Calculated properties

Zn5S2Se2Te (R3m, rhombohedral), (10-10) biaxial strain, ε = +3% / HSE12+SOC / computed electronic band gap 0.91 eV
PtAg (R-3m, rhombohedral), at the lattice parameters of PtPd / HSE06 / computed electronic band gap 0.00 eV
BeSiB (F-43m, cubic), at the lattice parameters of BeAlB / r²SCAN / computed electronic band gap 0.00 eV
Sr2HfO4 (Pbam, orthorhombic), (001) biaxial strain, ε = +1.5% / GGA-PBEsol / computed electronic band gap 3.41 eV
SnCl2 (stannous chloride) (C2/m, monoclinic), (100) in-plane biaxial strain of +2.4%, no out-of-plane cell relaxation / r²SCAN+rVV10 / computed electronic band gap 2.27 eV; vs experiment: unstrained SnCl2 (Pnma): band gap 3.9 eV (300 K, diffuse reflectance)
MgZrN2 (R-3m, rhombohedral), under an applied pressure of 15 GPa / HSE06 / computed electronic band gap 1.86 eV
NaAl2S3I (Cm, monoclinic), (001) biaxial strain, ε = -2.25% / GGA-PBEsol / computed electronic band gap 2.34 eV
Fr2WOCl5 (I4mm, tetragonal), under an applied pressure of 8 GPa / PBEsol+SOC / computed electronic band gap 0.00 eV
Ni2CuGa (P4/mmm, tetragonal) / HSE12s / computed electronic band gap 0.00 eV
Cu2HgSiSe2Te2 (C2, monoclinic) / HISS+SOC / computed electronic band gap 1.17 eV
LiAgS (Cmme, orthorhombic) / GGA-PBEsol / computed electronic band gap 1.54 eV
MnCoNi2Te8 (C2/m, monoclinic) / HSE06 (remark: not the ground state) / computed electronic band gap 0.00 eV
Ag2LiSb (P63/mmc, hexagonal) / HSE06 (remark: doubtful) / computed electronic band gap 0.20 eV
BaSrTe2 (P4/mmm, tetragonal), -2% [001] uniaxial strain / HSE06 / computed electronic band gap 2.33 eV
MgTe (F-43m) / GLLB-SC / computed electronic band gap 4.48 eV; vs experiment: band gap 3.6 eV
WTa2Mo3 (Cmm2, orthorhombic) / HSE12s / computed electronic band gap 0.00 eV
Y6Zn3AlGa2 (Immm, orthorhombic), ε = +3.6% along [001], all other strain components zero / HISS / computed electronic band gap 0.00 eV
LiSn2I5 (C2, monoclinic), -1% [100] uniaxial strain / GLLB-SC / computed electronic band gap 2.04 eV
TiSTe (R-3m) / vdW-DF-cx / computed electronic band gap 0.00 eV
In2CdF4 (I4/mmm), +3.6% biaxial strain in the (001) plane / PBEsol0 / computed electronic band gap 2.06 eV
delafossite silver indium oxide, -1% [11-20] uniaxial strain / HSE06 / computed electronic band gap 1.62 eV; vs experiment: unstrained AgInO2 (α, delafossite, R-3m): band gap 1.9 eV
WIr3 (Pm-3m, cubic) / HSE12 / computed electronic band gap 0.00 eV
LaY2O4I (P4/mmm) / r²SCAN / computed electronic band gap 2.50 eV
SiSSe (C2/m, monoclinic), under an applied pressure of 4 GPa / TASK / computed electronic band gap 2.92 eV